First-principles data

Calculations on Sc$_{3}$In$_{2}$Ga$_{3}$ (#187) with PW91 yield a calculated E$_{g}$ of 0.00 eV. Calculations on a nanosheet of GeBi$_{2}$STe$_{3}$ (+1.5% uniaxial strain in its plane, at right angles to a shortest lattice vector) with LAK (remark: doubtful) yield a CBM depth below vacuum of 4.75 eV. With r2SCAN, we obtain for perovskite BaZrS$_{3}$ (+2% biaxial strain in the (100) plane) a maximum first-shell bond length around barium of 3.394 Å and an ε$_{zz}$ (z normal to the (100) plane) of -2.375 %. Calculations on HfSi5N8 (Pm) with PET-MAD-S 1.6 (machine-learned potential) yield a mean atomic volume of 11.4 Å³ per atom. With PBE, we obtain for CaZn$_{3}$O$_{4}$ (#38) an effective mass of electrons of 0.20 mₑ. Calculations on SiGe (#156) with LDA yield a stiffness matrix element C33 of 185.6 GPa, a stiffness matrix element C44 of 55.82 GPa, a ν$_{VRH}$ of 0.209, a hardness (Vickers, empirical estimate) of 9.332 GPa, a longitudinal sound speed in the polycrystalline material of 6.437 km/s and a transverse acoustic velocity v$_{T}$ in polycrystalline form of 3.903 km/s. With PBEsol, we obtain for EuCo$_{3}$Ag$_{2}$ (#191) a mean atomic volume of 16.1 Å³ per atom. With MACE-MPA-0 (machine-learned potential), we obtain for KLaMoO4 (P4/nmm) a bulk modulus B of 78 GPa. Calculations on SnSi2 (P3m1) with PBE (remark: doubtful: the gap is so narrow that the bands may be crossed or inverted) yield a calculated minimum direct band gap of 0.034 eV. With r2SCAN, we obtain for BaSrNb2O6 (P4/mmm) (at 5 GPa) an a-axis length of 4.035 Å, a c lattice constant of 8.066 Å, a density ρ of 6.408 g cm⁻³, a mean distance to the closest neighbouring atom of 2.175 Å, a shortest bond length from Nb to its first coordination sphere of 1.989 Å and a maximum first-shell bond length around niobium of 2.044 Å. Calculations on SnSi$_{7}$ (#121) (on the lattice of GeSi7) with PBEsol yield a stiffness matrix element C33 of 160.3 GPa, a stiffness matrix element C44 of 66.93 GPa, a ν$_{VRH}$ of 0.282, a longitudinal sound speed in the polycrystalline material of 7.485 km/s, a transverse acoustic velocity v$_{T}$ in polycrystalline form of 4.127 km/s and an elastic Debye temperature θ$_{D}$ of 501.5 K. Calculations on Na4LiBr5 (I4/mmm) (+1% uniaxial strain along [001], other dimensions held) with PBE yield a calculated E$_{g}$ of 4.05 eV. With LDA, we obtain for In$_{3}$BAs$_{4}$ (#6) (+4.5% uniaxial strain along [010], other dimensions held) an E$_{strain}$ of 13.97 meV/atom and a uniaxial stress (tension positive) of 4.067 GPa. With r2SCAN, we obtain for TaSe2 (C2/m) (remark: doubtful: it includes the strain energy of another functional's geometry) an E$_{form}$ of -0.90 eV/atom. Calculations on Ba$_{2}$BiSbO$_{6}$ (#123) with CHGNet 0.3.0 (machine-learned potential) (remark: without LO-TO splitting) yield a maximum zone-center phonon frequency (no LO-TO splitting) of 544 cm⁻¹. With AM05, we obtain for Hf$_{2}$Si$_{2}$PI (#99) (+1% uniaxial strain along [001]) (remark: doubtful) an electronic DOS in a window of about ±0.2 eV centered on the Fermi energy of 0.187 states/eV per atom. With PBEsol, we obtain for Ag$_{3}$Cu$_{2}$NiSn$_{2}$ (#160) an E$_{form}$ of 0.09 eV/atom. Calculations on W (#229) with LDA yield a stiffness matrix element C44 of 152.9 GPa, a ν$_{VRH}$ of 0.298, a longitudinal sound speed in the polycrystalline material of 5.331 km/s, a transverse acoustic velocity v$_{T}$ in polycrystalline form of 2.857 km/s and an elastic Debye temperature θ$_{D}$ of 381.5 K. Measurements on it find a C44 of 151 GPa (bcc, single crystal, 298 K), a Poisson's ratio of 0.284 (bcc, 293 K), a longitudinal speed of sound of 5410 m/s (polycrystal, drawn), a transverse speed of sound of 2.887 km/s (293 K, annealed) and a Debye temperature of 384 K (bcc, 0 K, from elastic constants). With PBE, we obtain for Nb$_{5}$O$_{12}$ (#5) (+0.8% biaxial strain in the (100) plane) a maximum first-shell bond length around niobium of 2.207 Å and an ε$_{zz}$ (z normal to the (100) plane) of -0.717 %. With MS2, we obtain for a sheet of InBiPBr (+1% biaxial strain in its plane) an E$_{vac}$ − E$_{F}$ of 4.85 eV. With MACE-MPA-0 (machine-learned potential), we obtain for rocksalt LaN (+3% biaxial strain in the (001) plane) a mean atomic volume of 19.3 Å³ per atom. In experiments on unstrained LaN (Fm-3m), the volume is 18.50 Å³/atom (diffraction). With PBEsol, we obtain for Fe$_{2}$Mo (#194) (+2% biaxial strain in the (10-10) plane) (remark: doubtful) a mean atomic volume of 12.0 Å³ per atom. Calculations on TiWO$_{5}$ (#31) (-0.5% biaxial strain in the (010) plane) with PBEsol yield a maximum first-shell bond length around tungsten of 2.114 Å and an ε$_{zz}$ (z normal to the (010) plane) of 0.340 %. Calculations on Ba3Ir2MnO9 (P63/mmc) with PBE+U yield a mean atomic volume of 14.3 Å³ per atom.